r2SCAN+D3(BJ)-ATM run on orthorhombic Mg2CdZnTe4 (magnesium cadmium zinc telluride) (Pmm2) finished: volume = 32.3 Å3/atom
LDA run on tetragonal WTi3C4 (tungsten titanium carbide) (I4/mmm) finished: volume = 9.8 Å3/atom
optPBE-vdW run on trigonal Al2GaBP4 (P3m1), (0001)-plane biaxial strain: +1.5% finished: volume = 19.2 Å3/atom
r2SCAN+SOC run on CdSnS2 (C2/m), +2.4% biaxial strain in the (001) plane finished: volume = 23.0 Å3/atom
SevenNet-l3i5 (machine-learned potential) run on rhombohedral Zr2V3Ir intermetallic (R-3m) finished: volume = 16.6 Å3/atom
r2SCAN0 run on rhombohedral KNO3 (R32) finished: volume = 17.1 Å3/atom [observed: KNO3 (R3m): volume = 15.04 Å³/atom (123 K, diffraction)]
HSE06 run on FePb2 (P42/mnm) (remark: not the ground state; doubtful: the cell isn't fully relaxed) finished: volume = 27.2 Å3/atom
SevenNet-l3i5 (machine-learned potential) run on monoclinic In4Sb3P (Cm) finished: volume = 33.9 Å3/atom
r2SCAN run on trigonal SnSi5 (tin silicide) (P3m1), (0001)-plane biaxial strain: +3% finished: volume = 23.4 Å3/atom
HSE06 run on monoclinic NaLiAu2F8 (sodium lithium gold fluoride) (C2/m), (001)-plane biaxial strain: +3.6% finished: volume = 15.5 Å3/atom
optB88-vdW run on orthorhombic BaSr3S4 (barium strontium sulfide) (Cmmm) finished: volume = 29.2 Å3/atom
r2SCAN run on PbMgSSe (C2/m) finished: volume = 28.8 Å3/atom
r2SCAN+D3(BJ)+SOC run on W2AuPd3 (Pmm2) finished: volume = 15.0 Å3/atom
r2SCAN run on Hf2FeCoAl8 (I4/mmm) finished: volume = 15.1 Å3/atom
HSE06 run on tetragonal HfTiZn intermetallic (P4/nmm) (remark: doubtful: it relaxed to a cell whose proportions differ from the given one's by over 8%) finished: volume = 18.4 Å3/atom
optB88-vdW run on rhombohedral Sn2ZrSe6 (tin zirconium selenide) (R-3) finished: volume = 27.3 Å3/atom
HSE06 run on monoclinic CuBSSe (Cc) finished: volume = 15.5 Å3/atom
HISS run on orthorhombic NiB2 (nickel boride) (Pmmn) finished: volume = 7.6 Å3/atom
HSE06 run on monoclinic Sn2Be2PAs3 (C2), (001)-plane biaxial strain: -1.5% finished: volume = 21.0 Å3/atom
PET-OMat-S (machine-learned potential) run on monoclinic Cd2MgSe2Te (Cm) finished: volume = 30.9 Å3/atom
r2SCAN run on orthorhombic Al4InSbAs4 (Imm2) finished: volume = 25.2 Å3/atom
PBEsol run on orthorhombic SnGe5 (tin germanide) (Imm2) finished: volume = 24.7 Å3/atom
PET-MAD-S 1.6 (machine-learned potential) run on rhombohedral Ca2AuN (calcium gold nitride) (R3m) finished: volume = 20.1 Å3/atom [observed: Ca2AuN (Cmcm): volume = 19.89 Å³/atom (diffraction)]
HSE12s run on rhombohedral Sr3CuAg2As3 (strontium copper silver arsenide) (R32), (10-10)-plane biaxial strain: -1% finished: volume = 24.3 Å3/atom